Calculated properties

Compound	Space group	System	Method	Remark	Result	expt.
VW2Si6	C222	(001) surface, 12.9 Å film	PBEsol	-	workfunction 4.40 eV	-
trigonal MoS2TaTe2	P3m1, #156	Cl substituting for S (site 2 of 4), 1 out of 12	rVV10	-	lattice parameter along the a axis 3.486 Å; c-axis lattice parameter 26.53 Å; average nearest-neighbor distance at the 3-coordinate dopant site 2.610 Å; change in cell volume per atom 0.482 %	-
rhombohedral C3Ru2Ti5	R-3m, #166	neutral Ti vacancy (site 3 of 3), supercell size: 40 atoms	PBEsol	-	DOS near EF (about ±0.4 eV) 0.526 states/eV per atom	-
TiNi4Cu3	Fmmm	-	r²SCAN	-	lattice parameter along the a axis 5.170 Å; b lattice parameter 5.173 Å; c-axis lattice parameter 13.55 Å	-
Sc2S	P4/nmm	(101) surface, 10.1 Å film	PBEsol	-	workfunction 3.43 eV	-
cubic Al16Pt7Ti6	Fm-3m, #225	Zr substituting for Ti, 1 out of 6	r²SCAN	-	energy of substitution -0.54 eV	-
monoclinic BiCdClS2	C2/m, #12	neutral Bi-on-Cd antisite defect (next to 6 S), supercell size: 30 atoms	HSE06	-	calculated widest gap in the density of states around EF 1.844 eV; calculated E_gap (HOMO-LUMO) 0.000 eV; max. atomic spin moment ms 0.240 μB	-
monoclinic Au2Ca3SrZn6	Pm, #6	-	PET-OMat-S (machine-learned potential)	-	V/N 22.4 Å³ per atom	-
trigonal AlPd4ZnZr2	P-3m1, #164	In substituting for Pd (next to 4 Pd, 3 Zn and 4 Zr), 1 out of 16	mBEEF	-	DOS near EF (about ±0.4 eV) 0.530 states/eV per atom	-
LaIn2S4	Cmmm	-	r2SCAN-L	-	DOS near EF (about ±0.4 eV) 0.162 states/eV per atom	-
chalcopyrite MgP2Si	-	S substituting for P, 1 out of 20	HSE06	-	calculated widest gap in the density of states around EF 1.971 eV; calculated E_gap (HOMO-LUMO) 0.000 eV	undoped MgP2Si (I-42d): band gap 2.2 eV
tetragonal Al2GaNi9	P4/mmm, #123	-	TASK	-	calculated bandgap 0.00 eV	-
monoclinic CaMg3Zn	P2_1/m, #11	-	LDA	-	DOS near EF (about ±0.2 eV) 0.522 states/eV per atom	-
YFe2BSi	I4mm	neutral Si-on-B antisite, 25-atom cell, from the pure elements	PBEsol	doubtful: it relaxed to a cell whose proportions differ from the given one's by over 8%	E_form -0.76 eV	-
tetragonal Ir8Ru	I4/mmm, #139	(110)-oriented surface, thickness t = 17.2 Å	HSE06	doubtful: it includes the strain energy of another functional's geometry	surface energy 3.33 J m-2	-
tetragonal CoCuTi2	P4mm, #99	-	PBEsol	-	longitudinal wave speed cL in a polycrystal 5.776 km/s; S-wave velocity of the polycrystalline material 2.881 km/s; elastic Debye temperature θD 406.1 K	-
tetragonal GaTi6Zn	P4/mmm, #123	-	PBEsol	-	DOS near EF (about ±0.4 eV) 1.101 states/eV per atom	-
orthorhombic Au3Ga4IrLa2	C222, #21	Pt substituting for Au (5-fold site), 1 out of 9	r²SCAN	-	energy of substitution -0.93 eV	-
pyrochlore La2O7Zr2	-	Sn substituting for Zr, 1 out of 8	PBEsol	-	energy of substitution 5.16 eV	-
AgAlS2	P3m1	Co substituting for Ag, 11.1% Co	r2SCAN+rVV10	-	calculated widest gap in the density of states around EF 0.908 eV; calculated E_gap (HOMO-LUMO) 0.908 eV	undoped AgAlS2 (I-42d): band gap 3.13 eV (single crystal, room-temperature gap)
orthorhombic Al5Co2NiPtRu	Amm2, #38	-	PBEsol+DMFT	-	maximum long-time d-shell magnetic moment in the paramagnetic phase 0.270 μB; maximum instantaneous local moment of a d shell 1.347 μB; quasi-particle mass in units of the bare band mass 1.342	-
trigonal C2MoTa2V	P3m1, #156	W substituting for vanadium, 1 out of 4	N12	-	energy of substitution 0.30 eV	-
CaP2Zr	-	(11-20) film, film thickness ~9 Å, plane indexed on the ordered lattice, Mg replacing the outermost Ca atoms	HSE06	-	calculated Eg^dir 0.220 eV	-
trigonal Bi5GePt3	P31m, #157	(10-10)-oriented surface, thickness t = 22.7 Å	PET-OMAD-S (machine-learned potential)	-	surface energy 0.69 J m-2	-
tetragonal N4TaZr4	I4/m, #87	(001)-oriented surface, thickness t = 6.9 Å	optPBE-vdW	-	workfunction 3.32 eV	-
monoclinic MgTe3Zn2	Cc, #9	(010)-oriented surface, thickness t = 6.6 Å	HSE12s	-	calculated bandgap 2.62 eV	-
tetragonal CuNb6Ni	I4/mmm, #139	(100)-oriented surface, thickness t = 9.3 Å	SevenNet-l3i5 (machine-learned potential)	-	surface energy 1.71 J m-2	-
tetragonal MnMoNbTa	P4mm, #99	(110)-oriented surface, thickness t = 6.6 Å	PBEsol+SOC	-	DOS near EF (about ±0.2 eV) 1.035 states/eV per atom; max. atomic spin moment ms 2.649 μB; maximum on-site orbital magnetic moment (absolute value) 0.026 μB	-
tetragonal Al5NiY	P4/mmm, #123	-	r²SCAN	-	lattice parameter along the a axis 4.202 Å; c-axis lattice parameter 6.800 Å	-
LaY3Lu2N6	C2	-	PET-MAD-S 1.6 (machine-learned potential)	doubtful: the cell and its end members may not have kept one structure	energy relative to the composition-weighted average of LaY5N6 and LaLu5N6 in their C2/m forms 5.606 meV per atom	-
Nb3WS8	Cm	neutral S vacancy (site 7 of 8), 36-atom cell	rVV10	-	DOS near EF (about ±0.4 eV) 0.528 states/eV per atom	-
HfPtAl	P-62m	Ag substituting for Pt (next to 3 Al and 6 Hf), 1 in 9	rMS-RPBEl	doubtful: it includes the strain energy of another functional's geometry	energy of substitution 2.47 eV	-